[DFT (r2SCAN)] YPt2Ge2 [P4/nmm], at 9 GPa: calculated bandgap energy = 0.00 eV
[DFT (PBEsol)] Au4Ti [I4/m, tetragonal], (001) in-plane biaxial strain of -1%: calculated bandgap energy = 0.00 eV
[SOGGA] SrLi2Cu [Cmcm]: calculated bandgap energy = 0.00 eV
[DFT (PBEsol)] Ag3RuSc4 [P4/mmm, tetragonal]: calculated bandgap energy = 0.00 eV
[LAK] hexagonal chromium heminitride, under uniaxial strain of +3% in the [1-100] direction: calculated bandgap energy = 0.00 eV [measured: unstrained Cr2N (P-31m): band gap 0 eV (metallic, no gap)]
[optB86b-vdW] Co8WTa3 [R3m, rhombohedral], spin polarization neglected: calculated bandgap energy = 0.00 eV
[hybrid DFT (HSE06)] ZnSnSb2 [I-42d], +2.4% uniaxial strain along [110]: calculated bandgap energy = 0.37 eV [measured: unstrained ZnSnSb2 (chalcopyrite, I-42d): band gap 0.4 eV (298 K)]
[hybrid DFT (HSE06)] Cs2BaCd2Se4 [C2/m]: calculated bandgap energy = 2.39 eV
[GW (G₀W₀@r²SCAN)] TiHfCa3O7 [I4mm, tetragonal], at 4 gigapascals: calculated bandgap energy = 3.76 eV
[N12-SX] Mg3TiRh4 [P4/mmm], +3.6% uniaxial strain along [001]: calculated bandgap energy = 0.00 eV
[rVV10] Ta5Hf3N8 [Amm2, orthorhombic]: calculated bandgap energy = 0.00 eV
[DFT (r2SCAN)] GaZr2Se4 [P2/m, monoclinic]: calculated bandgap energy = 0.00 eV
[GW (G₀W₀@PBE)] GaIn3P4 [Amm2, orthorhombic], (001) in-plane biaxial strain of +2.25%: calculated bandgap energy = 0.90 eV [measured: In0.75Ga0.25P (P63mc): band gap 1.6 eV (nanostructure, 10 K, photoluminescence assigned to band-to-band emission)]
[AM05] GaRh2Mn [Fm-3m, cubic]: calculated bandgap energy = 0.00 eV
[BLYP+D3] C4H5N3O2 [P1, triclinic], at 2 gigapascals: calculated bandgap energy = 2.04 eV
[DFT-LDA] Zn4Pt5Ni [P4/mmm, tetragonal]: calculated bandgap energy = 0.00 eV
[r²SCAN+SOC] V2NbSi [Ama2, orthorhombic], +1% (100) biaxial strain, out-of-plane dimension fixed: calculated bandgap energy = 0.00 eV
[hybrid DFT (HSE06)] Pb3MgSe2Te2 [Cmm2, orthorhombic]: calculated bandgap energy = 1.05 eV
[DFT (PBEsol)] CdRh7 [Fm-3m, cubic]: calculated bandgap energy = 0.00 eV
[HSE06+D3(BJ)] ZrSe3 (zirconium triselenide) [Cmcm, orthorhombic], at 4.5 gigapascals (remark: doubtful): calculated bandgap energy = 0.48 eV [measured: ZrSe3 (P21/m) at ambient pressure: band gap 1.1 eV (single crystal, 295 K, optical absorption)]
[DFT (PBEsol)] Pd2NiLa3Mg3 [P-62m, hexagonal], (10-10) in-plane biaxial strain of +1%: calculated bandgap energy = 0.00 eV
[r²SCAN+D3(BJ)-ATM] C2H6O6 [P2_1/c, monoclinic]: calculated bandgap energy = 4.12 eV
[hybrid DFT (HSE06)] Sc2Ni2Ge3 [Cmcm], -0.5% biaxial strain in the (001) plane: calculated bandgap energy = 0.00 eV
[DD-PBE0] beta-silver aluminum oxide, (001) in-plane biaxial strain of +1%: calculated bandgap energy = 2.89 eV [measured: unstrained AgAlO2 (Pna21): band gap 2.8 eV (powder)]
[HSEsol] Hg4BeTe5 [I-4, tetragonal]: calculated bandgap energy = 0.54 eV
[TASK] TiSe3 (titanium triselenide) [Cmcm, orthorhombic], +2.4% (010) biaxial strain, out-of-plane dimension fixed: calculated bandgap energy = 0.36 eV
[hybrid DFT (HSE06)] AlB4NSb4 [R3m, rhombohedral], at 5 gigapascals: calculated bandgap energy = 0.00 eV
[HSE06+D3(BJ)] Sn4TeS7 [P3m1]: calculated bandgap energy = 1.48 eV
[hybrid DFT (HSE06)] AlB2-type tantalum diboride, applied [0001]–[11-20] shear of +1.2%: calculated bandgap energy = 0.00 eV [measured: unstrained TaB2 (P6/mmm): band gap 0 eV (metallic, no gap)]
[DFT (r2SCAN)] MnPbLi2Cl6 [P-1, triclinic], uud spin arrangement: calculated bandgap energy = 3.26 eV
[DFT (r2SCAN)] TiY3Ca2O8 [Cm, monoclinic], lattice fixed to that of Ca2Y3LuO8: calculated bandgap energy = 0.00 eV
[hybrid DFT (HSE06)] Ag2SrTe2 [P-3m1, trigonal]: calculated bandgap energy = 1.72 eV